First-principles data

In2Al2PAs3 [Cmmm], under an applied pressure of 4 GPa by GGA-PBEsol -> density of states within about 0.2 eV of the Fermi energy 0.447 states/eV per atom
alpha-NiS [P63/mmc], -2.25% biaxial strain in the (0001) plane by GGA-PBEsol -> density of states within about 0.2 eV of the Fermi energy 0.613 states/eV per atom, strain-induced change in total energy 10.22 meV per atom, mean in-plane stress (negative in compression) -5.571 GPa
MnAl [Pm-3m], ε_biax = +1% in the (110) plane, all other strains zero by r²SCAN-L -> density of states within about 0.2 eV of the Fermi energy 1.006 states/eV per atom, Fermi velocity averaged over the Fermi surface 2.667 10⁵ m/s, spin polarization around the Fermi energy -72.26 %, max. atomic spin moment m_s 2.027 μ_B, strain-induced change in total energy -2.147 meV per atom, mean in-plane stress (negative in compression) 3.175 GPa; vs experiment: unstrained MnAl (τ, P4/mmm): ordered moment 1.94 μB (for Mn)
VTaGe [I4/mmm] by r²SCAN -> density of states within about 0.2 eV of the Fermi energy 0.757 states/eV per atom
Si2CSn [Pmm2], under an applied pressure of 4.5 GPa by r²SCAN (remark: doubtful: the average over energy may be far from the value at the Fermi level itself, and can even change the other way) -> density of states within about 0.2 eV of the Fermi energy 0.379 states/eV per atom
Zr3O [P6322], +3% biaxial strain parallel to (11-20) by r²SCAN -> density of states within about 0.2 eV of the Fermi energy 0.674 states/eV per atom, strain-induced change in total energy 17.83 meV per atom, mean in-plane stress (negative in compression) 4.903 GPa
Hf2Mn2Zn [Immm] by r²SCAN -> density of states within about 0.2 eV of the Fermi energy 1.059 states/eV per atom
MnCo2Zn3 [Cmmm], +1% biaxial strain parallel to (001) by r²SCAN -> density of states within about 0.2 eV of the Fermi energy 0.489 states/eV per atom, spin polarization around the Fermi energy -50.71 %, max. atomic spin moment m_s 3.457 μ_B
AlB2-type CrB2 [P6/mmm], -1.5% biaxial strain in the (0001) plane by LDA (VWN) -> density of states within about 0.2 eV of the Fermi energy 0.792 states/eV per atom, Fermi velocity averaged over the Fermi surface 2.870 10⁵ m/s, spin polarization around the Fermi energy 45.08 %, max. atomic spin moment m_s 0.545 μ_B; vs experiment: unstrained CrB2 (hexagonal C32 (AlB2-type), P6/mmm): ordered moment 0.5 μB (single crystal, for Cr, neutron scattering)
Ni2AgSn [Ama2], under an applied pressure of 4 GPa by r²SCAN+SOC -> density of states within about 0.2 eV of the Fermi energy 0.593 states/eV per atom
HfNiSi2 [Pmn21], lattice parameters set to NiPtSi2 values by HISS+SOC -> density of states within about 0.2 eV of the Fermi energy 0.192 states/eV per atom
Sc4CoCu2Ga [R-3m], +1.2% biaxial strain parallel to (10-10) by r²SCAN -> density of states within about 0.2 eV of the Fermi energy 0.590 states/eV per atom, strain-induced change in total energy 2.520 meV per atom, mean in-plane stress (negative in compression) 1.972 GPa
Ge3Si4C3 [Cm] by r²SCAN-L -> density of states within about 0.2 eV of the Fermi energy 0.086 states/eV per atom
Ti6RhPd [Pm-3] by r²SCAN -> density of states within about 0.2 eV of the Fermi energy 1.372 states/eV per atom
NbCo4Ag5 [P4/mmm] by OFR2 -> density of states within about 0.2 eV of the Fermi energy 0.655 states/eV per atom, spin polarization around the Fermi energy -44.71 %, max. atomic spin moment m_s 1.870 μ_B
MnCu3Al2 [Cmmm], under an applied pressure of 8 GPa by GGA-PBEsol -> density of states within about 0.2 eV of the Fermi energy 0.557 states/eV per atom, spin polarization around the Fermi energy -40.55 %, max. atomic spin moment m_s 2.604 μ_B